Compound, Symmetry, Theory, Remark, K0 [GPa], lab value
BiSbTeSe2, R3m, PET-OMat-S+D3(BJ) (machine-learned potential), -, 33, "BiSbTeSe2 (alloy, R-3m): bulk modulus = 46.5 GPa (high-pressure X-ray diffraction)"
Pb8SSe3Te4, C2/m, GFN1-xTB (tight binding), -, 99, -
Bi2Sb2Se3Te3, Pm, PBE+D3(BJ), -, 42, -
Zr3CN2, Immm, PET-MAD-S 1.6 (machine-learned potential), -, 215, -
Hf8BN3O4, R-3m, MACE-MPA-0 (machine-learned potential), -, 214, -
Cd4S2TeSe, I-42m, PET-OMat-S+D3(BJ) (machine-learned potential), -, 51, -
SnTiBa2O6, Fm-3m, DFT-LDA, -, 180, -
Ge3Si11, Imm2, PET-OMat-S (machine-learned potential), -, 81, -
SnGe2O6, C2, DFT (PBE), -, 29, -
SnNiAg2, Pmn2_1, PET-OMat-S (machine-learned potential), -, 98, -
SnZr3O8, R-3, DFT (PBEsol), -, 234, -
SnZrGe2O8, P-1, MACE-MPA-0 (machine-learned potential), -, 211, -
Zn3STe2, C222, Stillinger-Weber (force field), -, 82, -
Ba3SrF8, Pm-3m, DFT (PBEsol), -, 65, -
Sn4SrBa3O12, P-42m, rigid-ion Morse (force field), doubtful, 154, -
NaK3H4, Pm-3m, PET-OMAD-S (machine-learned potential), -, 14, -
Cd4HgZnSe3Te3, Cm, SevenNet-l3i5 (machine-learned potential), -, 38, -
Hf6ZrN7, C2/m, SevenNet-l3i5 (machine-learned potential), -, 259, -
CdK4P2, R-3m, r2SCAN meta-GGA, -, 18, -
SnV4Ge3H4, P-6m2, MACE-MPA-0 (machine-learned potential), doubtful: it relaxed to a cell whose proportions differ from the given one's by over 8%, 124, -
rock-salt SnAs, Fm-3m, PET-OMAD-S (machine-learned potential), -, 69, -
NiCoFe, Imm2, MEAM (force field), -, 200, "NiCoFe (alloy, Fm-3m): bulk modulus = 177 GPa (from single-crystal sound velocities)"
Sn2CuAu, P-6m2, DFT (PBE), -, 75, -
ScSbSe2Te, R3m, PBE+D3(BJ), -, 40, -
rock-salt indium mononitride, Fm-3m, r2SCAN meta-GGA, -, 187, bulk modulus = 170 GPa (rocksalt)
TiGeO4, Cmmm, r2SCAN meta-GGA, -, 241, -
TiTlCsF6, P3m1, PET-MAD-S 1.6 (machine-learned potential), -, 27, -
Li2AsPSe4, P1, DFT (PBE), -, 19, -
RuMoSr2Ba2O8, Amm2, MACE-MPA-0 (machine-learned potential), -, 99, -
Al6CuNi2Pt, P3m1, EAM (force field), -, 82, -
wolfram (W), Im-3m, PET-MAD-S 1.6 (machine-learned potential), -, 234, "bulk modulus = 300 GPa (single crystal, from elastic constants)"
CdMgZn2Se4, P-42m, PET-OMat-S (machine-learned potential), -, 50, -